Simulation summary

Compound & Symmetry & Theory & Remark & Result & observed \\
\hline
iron palladium & Pm-3m & LDA & not the ground state & net magnetic moment μ 1.65 μB per atom & FePd (alloy, Fm-3m): saturation moment per atom = 1.685 μB (magnetic induction) \\
Sr2PdHgO4 & P4/mmm & LDA & - & mean atomic volume 16.7 Å^3/atom & - \\